Computed values

PET-MAD-S 1.6 (machine-learned potential) run on Li3As (P63/mmc) finished: average volume per atom = 15.9 Å³/atom [measured: volume 16.27 Å³/atom (diffraction)]
PBE run on double perovskite Ba2ScNbO6 (Fm-3m) finished: average volume per atom = 14.3 Å³/atom
r²SCAN run on Sn4GeSi3 (Pmm2), +1.2% (010) biaxial strain finished: average volume per atom = 28.0 Å³/atom
GFN1-xTB (tight binding) run on Si5GeN8 (Pm), +2.4% axial strain in the [010] direction finished: hole effective mass (harmonic mean over directions) = 1.827 m_e, E_strain = 6.206 meV per atom, uniaxial stress (tension positive) = 7.158 GPa
PET-OMat-S (machine-learned potential) run on ZrSi2 (Fm-3m) finished: E − E(Cmcm) = 859.7 meV per atom
PBE run on LaYAl2O6 (Imm2) finished: calculated smallest valence-to-conduction band gap at the same k-point = 4.201 eV
PBEsol run on Zr2AgCuSi4 (P-4m2), -0.5% uniaxial strain along [110] finished: average volume per atom = 15.8 Å³/atom
PBE run on wolframite-type ScTaO4 finished: shortest Sc–neighbor distance in the first coordination shell = 2.092 angstrom, longest Sc bond length in the first coordination shell = 2.191 angstrom